CaGeO3 wollastonite [P-1] by r2SCAN -> static dielectric constant 7.6 [experiment: CaGeO3 (perovskite, Pnma): static permittivity = 25 (approximate, decompressed high-pressure phase, infrared reflectivity)]
calcium plumbate [#55] by r2SCAN -> static dielectric constant 13.6
LiV$_{3}$O$_{6}$ [#146] by r2SCAN+U, with HSE06's ε∞ -> static dielectric constant 23.4
Ca$_{4}$Al$_{6}$O$_{12}$Te [#217] by r2SCANh -> static dielectric constant 8.4
SrCa4O5 [C2/m] by r2SCANh -> static dielectric constant 14.7
cadmium fluoride [#136] by r2SCAN0 -> static dielectric constant 6.8 [experiment: CdF2 (cubic fluorite, Fm-3m): static permittivity = 8 (radio-frequency impedance)]
Zn$_{3}$BeS$_{4}$ [#160] by B3LYP -> static dielectric constant 8.8
Ag$_{2}$MgSiS$_{4}$ [#7] by r2SCANh -> static dielectric constant 7.4
akimotoite (MgSiO3) [R-3] by r2SCAN -> static dielectric constant 9.2 [experiment: MgSiO3 (enstatite, Pbca): static permittivity = 8.23]
Bi4Ta2O11 [P-1] by r2SCANh -> static dielectric constant 62.3
huntite (CaMg$_{3}$(CO$_{3}$)$_{4}$) by r2SCAN -> static dielectric constant 8.0
Ca$_{3}$VN$_{3}$ [#63] by r2SCAN -> static dielectric constant 17.6